Simulation summary

Within r2SCAN, CaYMg2 [P4/mmm] is found to have a states at the Fermi level of 0.61 per eV per atom.
Within r2SCAN, SrPdIn2Sn [I4mm] (remark: metallic, and in good metals electrons carry most of the heat) is found to have a bulk over shear modulus of 2.55, a longitudinal sound speed of 3.62 km/s, a transverse sound speed of 1.84 km/s, a mean sound speed of 2.06 km/s, a Debye temperature of 208 K and a minimum lattice thermal conductivity of 0.47 W/(m K).
SnMo6S8 Chevrel phase was studied in r2SCAN, where its density equals 5.57 g/cm³.
BaSrCu3CmO7 [Pmm2] was studied in r2SCAN+U, where its nearest neighbours (Cu–O) equals 1.84 Å, its nearest neighbours (Cm–O) equals 2.40 Å, its nearest neighbours (Sr–O) equals 2.72 Å and its nearest neighbours (Ba–O) equals 2.73 Å.
Within r2SCAN, ruthenium-99 Mössbauer spectra of CaRuAl4Si2 [P4/mmm] is found to have an isomer shift against Ru metal (Ru) of -0.10 mm/s, a quadrupole coupling (Ru) of -0.47 mm/s, a field gradient Vzz (Ru) of -6.08 ×10²¹ V/m² and a field gradient's asymmetry (Ru) of 0.00.
Within r2SCAN+rVV10, Fr2TcBr6 [Fm-3m] is found to have an electrons per atom (filled shells, Tc 4d) of 5.3, a band centre from the valence band top (filled shells, Tc 4d) of -2.51 eV, an electrons per atom (filled shells, Br 4p) of 5.4 and a band centre from the valence band top (filled shells, Br 4p) of -1.46 eV.
Ca2GeN [Cmcm] was studied in r2SCAN, where its formation energy equals -0.78 eV/atom.
Within r2SCAN+rVV10 shifted to the HSE06 gap, Cs3LaPm2Te6 [C2/m] is found to have a refractive index at 589 nm (perpendicular to the ab plane) of 2.60, a refractive index at 589 nm (along b) of 2.83 and a refractive index at 589 nm (along a) of 2.83.
CsAgMnSe2 [I-4m2] was studied in r2SCAN+rVV10, where its hole mass (in the ab plane) equals 1.1 m_e and its hole mass (along c) equals 16 m_e.
Within r2SCAN, LaNiGa [P2_1/c] is found to have an interband ε2 (0.5 eV) of 59, an interband ε2 (0.75 eV) of 41, an interband ε2 (1 eV) of 34, an interband ε2 (1.25 eV) of 27, an interband ε2 (1.5 eV) of 22 and an interband ε2 (2 eV) of 21.
ErNb6Sn5 [R-3m] was studied in r2SCAN, where its states at the Fermi level per eV per atom of its element (Er 5d) equals 0.18, its states at the Fermi level per eV per atom of its element (Nb 4d) equals 0.60, its states at the Fermi level per eV per atom of its element (Sn 5s) equals 0.013 and its states at the Fermi level per eV per atom of its element (Sn 5p) equals 0.13.
Sr3LaNi2O8 [Amm2] was studied in HSE06, where its calculated band gap equals 0.00 eV.
Within r2SCAN, La4Ag2S [C2/m] is found to have a volume of 30.2 Å³/atom.
As measured, Mn3V2O8 (Cmce) has an ordered moment of 3.9 μB (for Mn, 3.04 K, neutron powder diffraction). manganese orthovanadate [I-4] was studied in HSE06, where its sizes of the largest moments within atomic spheres (Mn) equals 4.29 μB.
Within r2SCAN+rVV10, monoclinic telluric acid (H6TeO6) is found to have an electrons per atom (filled shells, H 1s) of 0.3, a band centre from the valence band top (filled shells, H 1s) of -5.85 eV, an electrons per atom (filled shells, Te 5s) of 0.7, a band centre from the valence band top (filled shells, Te 5s) of -10.07 eV, an electrons per atom (filled shells, Te 5p) of 1.4 and a band centre from the valence band top (filled shells, Te 5p) of -5.71 eV.
LaYAu2Ga2 [P-3m1] was studied in r2SCAN, where its unscreened plasma energy of free electrons equals 3.74 eV, its least unscreened plasma energy over polarisations equals 3.57 eV, its lowest plasmon equals 12.54 eV, its plasmonic quality −ε1/ε2 at 633 nm equals 0.11, its sunlight absorbed by an opaque piece equals 46 % and its daylight through a 10 nm film equals 32 %.
Ba3InTe2O9 [P-3m1] was studied in r2SCAN, where its volume equals 15.2 Å³/atom.
Zr5Sn3P [P63/mcm] was studied in r2SCAN, where its formation energy equals -0.93 eV/atom.
Ca2LaIr2 [Immm] was studied in r2SCAN, where its states at Fermi level with spin-orbit coupling equals 0.54 per eV per atom and its cohesive energy with spin-orbit coupling equals 4.62 eV/atom.
Within r2SCAN, Sc3Fe4Ge2Si2 [Immm] is found to have a log moment slope with log volume of 1.08 and a hydrostatic bulk modulus of 118 GPa.
PbZnBP2O9 [P-1] was studied in r2SCAN, where its calculated band gap equals 1.14 eV.
Within HSE06, In2ZrCl5F [I4mm] is found to have a calculated band gap of 3.38 eV.
Within r2SCAN shifted to the HSE06 gap, SrYCuSe2S [Cmcm] is found to have a calculated onset above band gap of 0.75 eV, an onset of direct absorption at 10 per μm of 3.65 eV, a direct absorption at 589 nm of 0.00 per μm and an efficiency of an ideal solar cell 0.5 μm thick by direct absorption of 7.0 %.
Ti4SnSiC2 [P-6m2] was studied in r2SCAN, where its bulk modulus equals 159 GPa.